First-principles data

Ca3Y2Sb4 [P2_1/c] / r²SCAN / formation energy: -1.3 eV per atom
SrRu2Te5 [Pca2_1] / r²SCAN / formation energy: -0.7 eV per atom
InGe2 [P-3m1] / r²SCAN / formation energy: 0.0 eV per atom
LaNbSe4 [P-1] / r²SCAN+rVV10 / formation energy: -1.5 eV per atom
Al3Si [Pmma] / r²SCAN / formation energy: 0.0 eV per atom
KLi4Ba3H11 [P212121] / r²SCAN / formation energy: -0.5 eV per atom
TlYbZnCl7 [P-1] / r²SCAN / formation energy: -1.6 eV per atom
BiNbReO6 [R3] / r²SCANh / formation energy: -1.9 eV per atom
RuIrTaSe6 [Cm] / r²SCAN+rVV10 / formation energy: -0.6 eV per atom
HgZn3Se3S [Cm] / r²SCAN+rVV10 / formation energy: -0.7 eV per atom
ordered Sn0.25Si0.75 [P2/m] / r²SCAN / formation energy: 0.1 eV per atom
InAlTe3 [Cc] / r²SCAN+rVV10 / formation energy: -0.5 eV per atom
K3AlTa4Si2O17 [C2/m] / r²SCAN / formation energy: -2.9 eV per atom
NbInSn [Fdd2] / r²SCAN / formation energy: 0.0 eV per atom
SrCoMoN3 [Pna2_1] / r²SCAN / formation energy: -0.6 eV per atom
MoS2 [P-6m2] / r²SCAN+D4 / formation energy: -1.0 eV per atom; vs experiment: MoS2 (P63/mmc): formation enthalpy = -276 kJ/mol